Q: What does LDA give for Pb [Im-3m]?
A: The volume per atom is 28.6 Å³/atom.
In experiments on Pb (Fm-3m), the volume is 30.33 Å³/atom (diffraction).

Task: estimate the LDA result for B2 PdBe [Pm$\bar{3}$m].
Answer: volume per atom 10.7 Å³/atom
In the lab, PdBe (Pm-3m) shows a volume of 11.13 Å³/atom (diffraction).

Q: What does GGA-PBEsol give for ZnBeS$_{2}$ [P3m1] ((0001) in-plane biaxial strain of +1.5%)?
A: The volume per atom is 17.0 Å³/atom.

Task: estimate the PET-OMAD-S (machine-learned potential) result for L12 In$_{3}$Sc.
Answer: volume per atom 22.0 Å³/atom
Experimentally, it has a volume of 22.18 Å³/atom (diffraction).

Q: What does GGA-PBEsol give for half-Heusler PtHfGe ((110) in-plane biaxial strain of +2%)?
A: The volume per atom is 19.5 Å³/atom.

Task: estimate the GGA-PBEsol result for B1 InN.
Answer: volume per atom 12.6 Å³/atom
As measured, InN (P63mc) has a volume of 15.39 Å³/atom (diffraction).

Task: estimate the rev-vdW-DF2 result for cubic BiLi$_{3}$.
Answer: volume per atom 19.2 Å³/atom

Task: estimate the PET-OMat-S+D3(BJ) (machine-learned potential) result for AlN [F$\bar{4}$3m].
Answer: volume per atom 10.4 Å³/atom
Experimentally, AlN (P63mc) has a volume of 10.43 Å³/atom (diffraction).

Task: estimate the LAK result for löllingite (FeAs$_{2}$) (at 10 GPa).
Answer: volume per atom 14.6 Å³/atom
As measured, FeAs2 (Pnnm) at ambient pressure has a volume of 15.19 Å³/atom (diffraction).

Task: estimate the r²SCAN result for Ca$_{2}$N [R$\bar{3}$m] ((0001) in-plane biaxial strain of +1.5%).
Answer: volume per atom 24.6 Å³/atom
Experimentally, unstrained Ca2N (R-3m) has a volume of 24.02 Å³/atom (298 K, diffraction).

Task: estimate the GGA-PBEsol result for AlBP$_{2}$ [P3m1] (uniaxial strain ε = -3% along [1$\bar{1}$00]).
Answer: volume per atom 15.5 Å³/atom

Q: What does GGA-PBE give for β-AgI [P6$_{3}$mc]?
A: The volume per atom is 36.7 Å³/atom.
In experiments on AgI (P63mc), the volume is 34.03 Å³/atom (diffraction).

Q: What does PET-MAD-S 1.6 (machine-learned potential) give for NaSrAs [P-62m]?
A: The volume per atom is 27.0 Å³/atom.
Measurements on NaSrAs (P-62m) find a volume of 27.04 Å³/atom (diffraction).

Q: What does GGA-PBEsol give for RbO3Cl [R3m]?
A: The volume per atom is 17.3 Å³/atom.
In the lab, RbO3Cl (R3m) shows a volume of 17.51 Å³/atom (diffraction).

Q: What does GGA-PBEsol give for NbTiTaN$_{3}$ [I4mm]?
A: The volume per atom is 10.1 Å³/atom.

Q: What does GGA-PBEsol give for zincblende BeSe ((001) in-plane biaxial strain of -2.25%)?
A: The volume per atom is 16.4 Å³/atom.

Q: What does GGA-PBEsol give for hcp Ca [P6$_{3}$/mmc] (relaxed from Cmcm)?
A: The volume per atom is 40.8 Å³/atom.
In experiments on Ca (Fm-3m), the volume is 43.34 Å³/atom (diffraction).

Task: estimate the r²SCAN result for AuIn2 [Fm-3m] (at 8 GPa).
Answer: volume per atom 21.6 Å³/atom
As measured, AuIn2 (Fm-3m) at ambient pressure has a volume of 22.91 Å³/atom (diffraction).

Task: estimate the PET-OMat-S (machine-learned potential) result for B19 WIr [Pmma].
Answer: volume per atom 15.2 Å³/atom
In experiments on WIr (Pmma), the volume is 14.78 Å³/atom (diffraction).

Task: estimate the MACE-MPA-0 (machine-learned potential) result for WTaGe2Si2 [P4mm].
Answer: volume per atom 14.9 Å³/atom

Task: estimate the GGA-PBE result for C54-TiSi$_{2}$.
Answer: volume per atom 14.2 Å³/atom
Experimentally, it has a volume of 14.14 Å³/atom (diffraction).

Task: estimate the r²SCAN result for delta-NbH$_{2}$ (uniaxial strain ε = +1.2% along [001]).
Answer: volume per atom 7.9 Å³/atom
In the lab, unstrained NbH2 (Fm-3m) shows a volume of 7.92 Å³/atom (diffraction).

Task: estimate the PET-OMat-S (machine-learned potential) result for NiAs-type SnIr.
Answer: volume per atom 19.9 Å³/atom
As measured, it has a volume of 19.05 Å³/atom (diffraction).

Task: estimate the PET-MAD-S 1.6 (machine-learned potential) result for tetragonal ZrH$_{2}$ (at 16 GPa).
Answer: volume per atom 8.1 Å³/atom
As measured, ZrH2 (I4/mmm) at ambient pressure has a volume of 9.13 Å³/atom (diffraction).